Compound  Space group  experimental value  Method  Bulk modulus [GPa]
Ga<sub>2</sub>Se<sub>3</sub>  P6<sub>1</sub>22, #178  Ga2Se3 (Cc): bulk modulus 51 GPa (powder, high-pressure X-ray diffraction)  r2SCAN+rVV10  38
MoNi<sub>12</sub>Zn<sub>3</sub>  P4/mmm, #123  -  r2SCAN  207